Formula	Space group	System	measured	Theory	Remark	Formation enthalpy [eV/atom]
niobium tungsten oxide (NbWO4)	Cmmm, No. 65	-	-	PBE	-	-2.2
Ga2B2PSb3	R3m, No. 160	-	-	PBEsol	-	0.2
beta-PtO2	Pnnm, No. 58	-	PtO2 (phase not stated): formation enthalpy -134 kJ/mol (298 K)	SevenNet-l3i5 (machine-learned potential)	-	-0.5
Sr2NiMoO6	I4/m	-	formation enthalpy -2.506 eV/atom (powder, 298.15 K, drop solution calorimetry)	PBE+U	-	-2.5
Nb2TiRuO8	P2/m	-	-	PBE	-	-2.4
CsKWF6	P4/nmm	-	-	WC	-	-2.7
lithium silver fluoride (Li2Ag3F6)	C2/m, No. 12	-	-	SevenNet-0 (machine-learned potential)	-	-1.7
magnesium lead oxide (MgPbO2)	P4mm, No. 99	-	-	r2SCAN	doubtful: it includes the strain energy of another functional's geometry	-1.8
magnesium tin zinc oxide (Mg4SnZnO6)	P2/m, No. 10	-	-	PBEsol	-	-2.1
C15 ScIr2	Fd-3m	-	formation enthalpy -198.9 kJ/mol (powder, direct synthesis calorimetry)	PBE	-	-0.7
ordered SnS1.25Se0.75	Cm, No. 8	ordering with Cm symmetry, 33% of pairs unlike	-	LDA	-	-0.4
Sc2Al2C2Sn	R3m, No. 160	-	-	LDA	doubtful: it includes the strain energy of another functional's geometry	0.0
GeSb2Te4	I-4m2, No. 119	-	GeSb2Te4 (phase not stated): formation enthalpy -92 kJ/mol	PBEsol	-	0.0
GaTlSeTe	P3m1, No. 156	-	-	PBEsol+D3(BJ)	doubtful: it includes the strain energy of another functional's geometry	-0.2
Li-Ag-Au compound Li2AgAu	Fm-3m, No. 225	-	-	PBEsol	-	-0.4
Sn2GePb	Pm, No. 6	-	-	PBE	-	0.1
C40 TaSi2	P6_222, No. 180	-	formation enthalpy -119.2 kJ/mol (hexagonal)	r2SCAN	-	-0.5
ordered Zr0.25Ti0.75Si	Pmmm, No. 47	-	-	LAK	doubtful: it includes the strain energy of another functional's geometry	-0.4
Ge2HfN4	Cc, No. 9	-	-	SCAN	doubtful: it includes the strain energy of another functional's geometry	-0.6
Ba-Pt-In compound BaPtIn	P-6m2, No. 187	-	-	LAK	doubtful: it includes the strain energy of another functional's geometry	-0.7
MgSiAs2	P3m1	-	-	LDA	-	-0.1
hafnium niobium selenide (Hf3Nb2Se10)	I4/mmm, No. 139	-	-	r2SCAN	-	-0.8
titanium tungsten nickel silicide (Ti2WNiSi4)	Pm, No. 6	-	-	PBEsol	-	-0.5
Zr-Ta-Pt-Zn compound ZrTaPtZn	P4mm, No. 99	-	-	PBEsol	-	-0.3